Computed values

PBEsol run on murashkoite (FeP) (remark: not the ground state) finished: a-axis length = 5.096 Å, b lattice parameter = 3.007 Å, cell parameter along the c axis = 5.699 Å, density = 6.603 g/cm^3, mean distance to the closest neighbouring atom = 2.202 Å, shortest interatomic contact = 2.202 Å [expt.: a = 5.203, b = 3.108, c = 5.802 Å (orthorhombic MnP-type, Pnma setting, powder X-ray diffraction, on the paper's own axes), density 6.07 g/cm³ (MnP type, 298 K)]